Simulation summary

With MACE-MPA-0 (machine-learned potential), we obtain for the gadolinium scandium oxide Gd3ScO (space group Pm-3m) (+1.2% biaxial strain in the (001) plane) (remark: not the ground state; without LO-TO splitting) a highest Γ-point phonon frequency of 324 1/cm.
With HISS, we obtain for the manganese ruthenium arsenide MnRu2As (space group Fm-3m) (remark: without LO-TO splitting) a highest Γ-point phonon frequency of 286 1/cm.
Calculations on the lanthanum platinum arsenide LaPtAs (space group P-6m2) with PBEsol (remark: without LO-TO splitting) yield a highest Γ-point phonon frequency of 202 1/cm.
Calculations on Ag2In2SeS3 (space group C2) (+1.5% biaxial strain in the (001) plane, other dimensions held) with r2SCAN (remark: without LO-TO splitting) yield a highest Γ-point phonon frequency of 305 1/cm.
With r2SCAN, we obtain for ordered InP0.2As0.8 (space group I-4m2) (remark: without LO-TO splitting) a highest Γ-point phonon frequency of 306 1/cm.
Calculations on the Mo-Pt-Al compound MoPtAl2 (space group P4/mmm) with PBEsol (remark: doubtful: differences from other cells or methods may come from unequal k-meshes, smearings or other settings; without LO-TO splitting) yield a highest Γ-point phonon frequency of 364 1/cm.
Calculations on the Au-Zn compound AuZn (space group P-6m2) (on the lattice of AuAl) with rev-vdW-DF2 (remark: without LO-TO splitting) yield a highest Γ-point phonon frequency of 152 1/cm.
With PBEsol, we obtain for Rh10SnPb (space group C2/m) (remark: without LO-TO splitting) a highest Γ-point phonon frequency of 232 1/cm.
Calculations on In2Al5As6Sb (space group R3m) (-1.5% biaxial strain in the (0001) plane) with MACE-MPA-0+D3(BJ) (machine-learned potential) (remark: without LO-TO splitting) yield a highest Γ-point phonon frequency of 364 1/cm.
Calculations on NaSbO2 (sodium antimonite) (space group C2/c) with PET-OMat-S (machine-learned potential) (remark: without LO-TO splitting) yield a highest Γ-point phonon frequency of 572 1/cm.
With r2SCAN, we obtain for CuIn2PSe2 (space group I-4m2) (remark: without LO-TO splitting) a highest Γ-point phonon frequency of 315 1/cm.
With HSE06, we obtain for the indium hafnium nitride In2HfN3 (space group P-3m1) (remark: without LO-TO splitting) a highest Γ-point phonon frequency of 503 1/cm.
Calculations on the lanthanum yttrium molybdenum nitride LaYMo2N6 (space group Pm) (+2.4% uniaxial strain along [001]) with PBEsol (remark: without LO-TO splitting) yield a highest Γ-point phonon frequency of 928 1/cm.
With PBEsol, we obtain for ZnV2O6 (zinc metavanadate) (space group Amm2) (remark: without LO-TO splitting) a highest Γ-point phonon frequency of 1063 1/cm. In experiments on ZnV2O6 (C2/m), the highest zone-centre phonon is 914 cm⁻¹ (powder, Raman).
With r2SCAN, we obtain for the magnesium thallium bismuth chloride MgTlBiCl6 (space group P312) (+1.2% biaxial strain in the (11-20) plane) (remark: without LO-TO splitting) a highest Γ-point phonon frequency of 269 1/cm.
Calculations on Sr2OS (space group R-3m) (on the lattice of Ba2OS) with LDA (remark: without LO-TO splitting) yield a highest Γ-point phonon frequency of 268 1/cm.